DFT results

NaCoAlH5 (P4/nmm)
functional: hybrid DFT (HSE06)
calculated min. direct gap: 1.44 eV

RuReCl6 (Pnnm)
functional: r2SCAN+rVV10
calculated min. direct gap: 0.54 eV

ε-Ag2V4O11 (C2/m)
functional: r2SCAN+U
calculated min. direct gap: 1.49 eV

CaZn2N2 (P-3m1)
functional: hybrid DFT (HSE06)
calculated min. direct gap: 1.87 eV
ρ: 5.36 g/cc
E_compound − E_competing phases: -52 meV/atom
lab value: band gap 1.9 eV (crystalline CaZn2N2, powder, 300 K, optical absorption)

BaTeO3 (P2_1/m)
functional: HSEsol
calculated min. direct gap: 3.76 eV
ρ: 5.77 g/cc
E_compound − E_competing phases: -24 meV/atom
lab value: smallest direct gap 3.8 eV (powder, diffuse reflectance)

NaBe2F5 (Cm)
functional: hybrid DFT (HSE06)
calculated min. direct gap: 8.95 eV

K3FeF6 (Fm-3m)
functional: r2SCAN+U
calculated min. direct gap: 4.06 eV

HgCl (P2_1/c)
functional: hybrid DFT (HSE06)
calculated min. direct gap: 3.52 eV

CaMnSn (P4/nmm)
functional: r2SCAN+rVV10
calculated min. direct gap: 0.30 eV

NaAlS2 (C2)
functional: r2SCANh
calculated min. direct gap: 4.21 eV
ρ: 2.34 g/cc
E_compound − E_competing phases: 63 meV/atom

AlH8PO8 (I-4c2)
functional: hybrid DFT (HSE06)
calculated min. direct gap: 7.22 eV

Rb3SrTlSn3 (Cmc2_1)
functional: hybrid DFT (HSE06)
calculated min. direct gap: 1.07 eV

LiCr2O4 (C2/c)
functional: r2SCAN+U
calculated min. direct gap: 0.54 eV

ordered Na0.8Li0.2F (Immm)
functional: hybrid DFT (HSE06)
calculated min. direct gap: 8.87 eV

Sr3In2As4 (Pnnm)
functional: hybrid DFT (HSE06)
calculated min. direct gap: 0.80 eV

KHfIO6 (P4/nmm)
functional: hybrid DFT (HSE06)
calculated min. direct gap: 3.75 eV

BiIrSe3 (Pnma)
functional: hybrid DFT (HSE06)
calculated min. direct gap: 1.60 eV

SrCu2O2 (I4/mmm)
functional: hybrid DFT (HSE06)
calculated min. direct gap: 2.81 eV
lab value: SrCu2O2 (tetragonal, I41/amd): band gap 3.3 eV (direct)

LiAgMg2F6 (Immm)
functional: hybrid DFT (HSE06)
calculated min. direct gap: 4.67 eV